Computed values

Calculations on Pb3HgSTe3 [Amm2] with r2SCAN yield a volume of 33 Å³ per atom.

With PBEsol, we obtain for SnSi2Ge3 [P3m1] (-0.5% biaxial strain in the (0001) plane) a volume of 23 Å³ per atom.

With LDA, we obtain for V3S2 [I4/mmm] a volume of 14 Å³ per atom.

With SevenNet-l3i5 (machine-learned potential), we obtain for SrLa2SnO6 [R-3] a volume of 16 Å³ per atom.

Calculations on Ba2NF [R-3m] with PET-OMAD-S (machine-learned potential) yield a volume of 23 Å³ per atom.

Calculations on CaZnAuAl [Cmc2_1] with r2SCAN yield a volume of 20 Å³ per atom.

Calculations on BaCu4P2 [Cmmm] with HSE06 yield a volume of 18 Å³ per atom.

With HSE06+D3(BJ), we obtain for GeSnS3Te [P3m1] (-1% biaxial strain in the (0001) plane) a volume of 21 Å³ per atom.

With AM05, we obtain for Au3Zn [P6_3/mmc] a volume of 16 Å³ per atom. Measurements on Au3Zn (Cmce) find a volume of 16.26 Å³/atom (diffraction).

Calculations on Zn4S3Te [R3m] with r2SCAN yield a volume of 22 Å³ per atom.

With LDA, we obtain for V2H (divanadium hydride) [I4_1/amd] a volume of 9 Å³ per atom.

With HSEsol, we obtain for InNiSn [F-43m] a volume of 19 Å³ per atom.

With BLYP, we obtain for galena (lead sulfide) [Fm-3m] a volume of 29 Å³ per atom. Measurements on it find a volume of 25.86 Å³/atom (120 K, diffraction).

With PBEsol, we obtain for Na2MgGeTe4 [I-4] a volume of 34 Å³ per atom.

With optPBE-vdW, we obtain for LiHTe [Ama2] a volume of 24 Å³ per atom.

Calculations on Ga7P5Sb2 [R3m] with r2SCAN yield a volume of 23 Å³ per atom.